Task: estimate the BEEF-vdW result for EuTiO3 in Pm-3m.
Answer: cell volume per atom 12.3 A^3/atom
As measured, EuTiO3 (Pm-3m) has a volume of 11.91 Å³/atom (diffraction).

Q: What does BEEF-vdW give for tetragonal Ag2Sc in I4/mmm?
A: The cell volume per atom is 19.5 A^3/atom.

Q: What does HISS give for hexagonal GaS (lattice parameters and atomic positions from r2SCAN+rVV10)?
A: The theoretical electronic band gap is 2.64 eV.
In the lab, GaS (P63/mmc) shows a band gap of 2.4 eV (approximate).

Task: estimate the BLYP result for spodumene (AlLiSi2O6).
Answer: formation enthalpy -2.88 eV/atom
As measured, AlLiSi2O6 (C2/c) has a formation enthalpy of -730.1 kcal/mol (α spodumene, 298 K).

Task: estimate the r²SCANh result for wurtzite BeO in P6_3mc.
Answer: cell volume per atom 6.8 A^3/atom
Experiment gives it a volume of 6.90 Å³/atom (diffraction).

Q: What does vdW-DF3-opt2 give for ilmenite NiTiO3 in R-3 (remark: without LO-TO splitting)?
A: The top zone-centre optical mode is 654 cm⁻¹.
Measurements on it find a highest zone-centre phonon of 705 cm⁻¹ (powder, Raman spectroscopy).

Q: What does an optimally tuned hybrid with spin-orbit coupling give for CsCl-type CsBr (lattice parameters and atomic positions from r2SCAN+rVV10)?
A: The theoretical electronic band gap is 7.41 eV.
In experiments on it, the band gap is 7.3 eV.

Q: What does revPBE give for pyrochlore Zr2Nd2O7?
A: The highest Γ phonon frequency (with NAC) is 714 cm⁻¹.